{"formula": "LaZrGe", "sg": "P4/nmm", "xc": "PBEsol", "enthalpy of formation [eV per atom]": -0.68}
{"formula": "zircon-type scandium vanadate", "sg": "I4₁/amd", "xc": "PET-OMAD-S (machine-learned potential)", "direction-averaged lattice contribution to the thermal conductivity at 300 K [W/m-K]": 3.703, "phonon thermal conductivity κph in the plane normal to c at 300 K [W/m-K]": 3.652, "phonon thermal conductivity along the c-axis at 300 K [W/m-K]": 3.803, "Tr(κL)/3 at 300 K with zero isotopic mass variance [W/m-K]": 3.706}
{"formula": "triclinic MgIn₂SeS₃", "sg": "P1", "xc": "PBEsol", "enthalpy of formation [eV per atom]": -0.79}
{"formula": "Au2AgGa", "sg": "I4/mmm", "case": "on the lattice of Pt2AgGa", "xc": "LDA", "calculated energy gap [eV]": 0.00}
{"formula": "SrNbO2", "sg": "R-3m", "xc": "PBEsol+DMFT", "maximum PM-phase persistent d-shell moment [μB]": 0.380, "largest instantaneous d-electron local moment [μB]": 1.672, "m*/m_band": 1.415}
{"formula": "TiAs", "sg": "P-6m2", "xc": "PBEsol", "electronic density of states near the Fermi level (within about 0.2 eV) [states/eV per atom]": 0.707, "Fermi-surface average of vF [10⁵ m/s]": 2.654, "spin polarisation of the electronic states near the Fermi level [%]": -14.98, "maximum local spin moment [μB]": 0.523}
{"formula": "rhombohedral Lu₂RuNi₃", "sg": "R3̄m", "case": "(101̄0)-plane biaxial strain: -3.6%", "xc": "HSE06", "volume [Å3/atom]": 14.7}
{"formula": "BaSrCaTeO6", "sg": "Cm", "xc": "PBEsol", "remark": "without LO-TO splitting", "top zone-centre optical mode [cm-1]": 718}
{"formula": "monoclinic ZnHg₃Se₂STe", "sg": "Pm", "xc": "r2SCAN", "average distance d_avg from Hg to the 4 nearest atoms [angstrom]": 2.690, "average distance d_avg from Zn to the 4 nearest atoms [angstrom]": 2.506}
{"formula": "Li2BeSnSe4", "sg": "I-4", "xc": "PBEsol", "enthalpy of formation [eV per atom]": -0.81}
{"formula": "rhombohedral Ca₄N₂ClI", "sg": "R3̄m", "xc": "DD-RSH-CAM+SOC", "calculated minimum direct band gap [eV]": 3.794}
{"formula": "ceria (CeO2)", "sg": "Fm-3m", "case": "+1% biaxial strain in the (001) plane", "xc": "LAK", "volume [Å3/atom]": 14.0, "experiment": "unstrained CeO2 (Fm-3m): volume = 13.18 Å³/atom (298 K, diffraction)"}
{"formula": "HfZr2Rh6Ga3", "sg": "Immm", "xc": "r2SCAN", "volume [Å3/atom]": 15.4}
{"formula": "tetragonal NiRu", "sg": "P4/mmm", "xc": "HSE06", "calculated energy gap [eV]": 0.00}
{"formula": "rhombohedral Y₆SbO₁₂", "sg": "R3̄", "xc": "PBEsol", "C33 [GPa]": 272.9, "C44 [GPa]": 59.10, "Poisson's ratio (Hill)": 0.318, "longitudinal sound velocity vl (polycrystalline) [km s⁻¹]": 6.638, "transverse wave speed cT in a polycrystalline solid [km s⁻¹]": 3.428, "ΘD (elastic) [K]": 481.4}
{"formula": "AlBN2", "sg": "R3m", "case": "+0.8% uniaxial strain along [0001]", "xc": "PBEsol", "volume [Å3/atom]": 8.2}